r2SCAN gives the point defect V_Al (q = 0) in rhombohedral CdAlSbTe (space group R3m) (Al-rich) a formation energy of 3.25 eV.
r2SCAN+rVV10 gives wurtzite ZnSe (space group P63mc) a density of 5.32 g/cm³, an energy above competing phases of -490 meV/atom and a cohesive energy of 3.00 eV/atom. When it is measured, the density is 5.266 g/cm³ (wurtzite). When ZnSe (zincblende, F-43m) is measured, the cohesive energy is 2.7 eV per atom.
r2SCAN predicts that orthorhombic ZrCoSi (space group Pnma) has a spin polarisation of the current, negative for the minority spin of -8 %, a lowest plasma frequency of any direction of 1.80 eV, a highest plasma frequency of any direction of 1.88 eV, a resistivity times mean free path of 32.6 10⁻¹⁶ Ω m², a resistivity times mean free path, along the best axis of 31.1 10⁻¹⁶ Ω m² and a resistivity times mean free path, along the worst axis of 34.0 10⁻¹⁶ Ω m².
r2SCAN+rVV10 gives the (100) surface of orthorhombic Ta4SiTe4 (space group Pbam) (remark: perhaps lowered by a distortion) a surface energy of 0.17 J/m2.
r2SCAN+rVV10 predicts that tetragonal Y4Ga2N (space group I4/mmm) has a volume of 23.1 Å³/atom.
r2SCAN predicts that HoHfN2 (space group P4/mmm) (remark: 4f moments left out) has a magnetic moment of 0.00 μB/atom.
r2SCANh gives tetragonal NiCd4Zn3Sn8Sb16 (space group I-4) a calculated band gap of 0.00 eV.
r2SCAN+rVV10 predicts that the (110) surface of monoclinic AlTaO4 (space group C2/m) has a surface energy of 1.23 J/m2.
r2SCAN gives the (112) surface of tetragonal Sc2Mn3RhSi4 (space group P-4m2) a work function of 4.30 eV.
r2SCAN+D4 gives Td-TaIrTe4 a shear modulus of 18 GPa and a Young's modulus of 46 GPa.
BEEF-vdW, on RPBE's structures gives the (100) surface of A15 Mo3Ga an adsorption energy of CO by BEEF-vdW of -1.84 eV.
r2SCAN gives tetragonal MgB2C2 (space group I4/mcm) a formation energy of -0.08 eV/atom.
r2SCAN gives trigonal Ti3Ni4Al2 (space group P-3m1) a magnetic moment of 0.00 μB/atom.
r2SCAN+rVV10 predicts that hexagonal SrMg3Ag2 (space group P6/mmm) has a shear modulus of 20 GPa and a Young's modulus of 53 GPa.
HSE06 gives Rb2LiVO4 (space group Cmc21) a calculated least direct gap of 5.69 eV and a calculated band gap with spin-orbit coupling of 5.63 eV. As measured, it has a band gap of 3.8 eV (orthorhombic Cmc21, powder, UV-vis-NIR diffuse reflectance).
a learned potential, on slabs that it relaxed and DFT didn't predicts that malayaite (CaSnSiO5) has a mean surface energy of the equilibrium shape, from slabs that a learned potential relaxed and DFT didn't of 1.39 J/m², a share of the equilibrium shape on its main form of face, from slabs that a learned potential relaxed and DFT didn't of 32 %, a flatness of the equilibrium shape, from slabs that a learned potential relaxed and DFT didn't of 1.69, an elongation of the equilibrium shape, from slabs that a learned potential relaxed and DFT didn't of 1.02 and a sphericity of the equilibrium shape, from slabs that a learned potential relaxed and DFT didn't of 0.889.
r2SCAN predicts that tetragonal HfGeO4 (space group I41/a) has a calculated least direct gap of 5.14 eV.
r2SCAN gives interstitial Ga in Fe4Pt (space group I4/m) a volume that one added Ga atom takes up of 23.6 Å³ and a change of the cell's net moment with one Ga atom added of -0.94 μB.
r2SCAN predicts that the (101) surface of tetragonal ZnGa2S4 (space group P-42m) (another cut of the same face) (remark: may be polar) has a surface energy of 0.75 J/m2.
r2SCAN predicts that ZrNiGe2 (space group P4/nmm) has a formation energy of -0.59 eV/atom.
r2SCAN predicts that tetragonal SmTiGe (space group P4/nmm) has a formation energy of -0.78 eV/atom.
HSE06 predicts that SiTe (space group Pnma) has a calculated band gap of 0.33 eV. Experiment gives SiTe (amorphous) an optical gap of 1.24 eV (mobility edge to mobility edge transition, pump-probe reflectivity).
r2SCAN gives Ni2Rh3 (space group C2/m) a volume of 12.7 Å³/atom.
r2SCAN predicts that MgSeO4 (space group Cmcm) has a formation energy of -1.57 eV/atom. Measurements on MgSeO4 (phase not stated) find a formation enthalpy of -968.51 kJ/mol (298 K).
r2SCAN+rVV10 gives tetragonal BaMg4Ge3 (space group P4/mmm) a density of 4.05 g/cm³, an energy above competing phases of -7 meV/atom, a cohesive energy of 3.20 eV/atom and a states at Fermi level of 0.08 per eV per atom.
r2SCAN+rVV10 gives the (210) surface of orthorhombic BaCaBi3 (space group Pnna) a work function of 3.39 eV.
r2SCAN+rVV10 gives the (101) surface of tetragonal Ca4In2O (space group I41/amd) a surface energy of 0.87 J/m2.
HSE06 gives rhombohedral ordered AgGa0.875Al0.125O2 (space group R-3m) a formation energy of -1.37 eV/atom.
r2SCAN+rVV10 predicts that rhombohedral GdAg3Te3 (space group R-3) has a shear modulus of 17 GPa and a Young's modulus of 44 GPa.
r2SCAN gives SrLaPt8B2 (space group P6/mmm) a magnetic moment of 0.00 μB/atom.
HSE06 predicts that ilmenite-type ZnSiO3 has a calculated least direct gap of 6.17 eV.
r2SCAN+rVV10 predicts that BaSb2Se4 (space group P21/c) has a shear modulus of 15 GPa and a Young's modulus of 39 GPa.